First-principles data

In experiments on InP (F-43m), the thermal conductivity is 68 W/(m K) (cubic, 300 K). Within DFT (PBEsol), zinc-blende InP (remark: doubtful) is found to have an isotropic average of the lattice thermal conductivity tensor at 300 K of 63.10 W m-1 K-1.
cubic Al3GaP4 in P-43m was studied in DFT (PBEsol), where its isotropic average of the lattice thermal conductivity tensor at 300 K equals 39.36 W m-1 K-1 and its Tr(κL)/3 at 300 K with zero isotopic mass variance equals 40.26 W m-1 K-1.
Within PET-OMat-S (machine-learned potential), InAl3P4 in P-4m2 is found to have an isotropic average of the lattice thermal conductivity tensor at 300 K of 28.60 W m-1 K-1, a basal-plane (⊥ c) lattice thermal conductivity at T = 300 K of 34.79 W m-1 K-1, a c-axis phonon thermal conductivity κph at T = 300 K of 16.22 W m-1 K-1 and a Tr(κL)/3 at 300 K with zero isotopic mass variance of 28.65 W m-1 K-1.
When CdF2 (Fm-3m) is measured, the thermal conductivity is 4.4 W/(m K) (300 K, steady-state longitudinal heat flow) and the thermal conductivity is 4.3 W/(m K) (300 K). CdF2 in P42/mnm was studied in DFT (PBEsol) (remark: doubtful), where its isotropic average of the lattice thermal conductivity tensor at 300 K equals 2.981 W m-1 K-1, its basal-plane (⊥ c) lattice thermal conductivity at T = 300 K equals 2.748 W m-1 K-1, its c-axis phonon thermal conductivity κph at T = 300 K equals 3.449 W m-1 K-1 and its Tr(κL)/3 at 300 K with zero isotopic mass variance equals 2.988 W m-1 K-1.
As measured, TiO2 (I41/amd) has a thermal conductivity of 13.9 W/(m K) (film, 345 nm, in the basal plane, 295 K, beam-offset time-domain thermoreflectance) and a thermal conductivity of 4.3 W/(m K) (film, 345 nm, along c, 295 K, time-domain thermoreflectance). As measured, TiO2 (anatase, I41/amd) has a thermal conductivity of 5.7 W/(m K) (300 nm polycrystalline sputtered film, through-thickness, electrical conductivity below 3 S/m, pulsed light heating thermoreflectance). anatase TiO2 (+3% (110) biaxial strain) was studied in PET-MAD-S 1.6 (machine-learned potential), where its isotropic average of the lattice thermal conductivity tensor at 300 K equals 6.768 W m-1 K-1, its basal-plane (⊥ c) lattice thermal conductivity at T = 300 K equals 8.246 W m-1 K-1, its c-axis phonon thermal conductivity κph at T = 300 K equals 3.810 W m-1 K-1 and its Tr(κL)/3 at 300 K with zero isotopic mass variance equals 6.781 W m-1 K-1.
Within PET-OMat-S (machine-learned potential), tetragonal Al3PSb2 in I-4m2 is found to have an isotropic average of the lattice thermal conductivity tensor at 300 K of 22.69 W m-1 K-1, a basal-plane (⊥ c) lattice thermal conductivity at T = 300 K of 25.43 W m-1 K-1 and a Tr(κL)/3 at 300 K with zero isotopic mass variance of 23.05 W m-1 K-1.
orthorhombic AlBN2 in Pmc21 was studied in DFT (PBEsol), where its isotropic average of the lattice thermal conductivity tensor at 300 K equals 72.77 W m-1 K-1 and its Tr(κL)/3 at 300 K with zero isotopic mass variance equals 73.95 W m-1 K-1.
Within PET-MAD-S 1.6 (machine-learned potential), antifluorite Li2Te in Fm-3m is found to have an isotropic average of the lattice thermal conductivity tensor at 300 K of 8.733 W m-1 K-1 and a Tr(κL)/3 at 300 K with zero isotopic mass variance of 9.514 W m-1 K-1.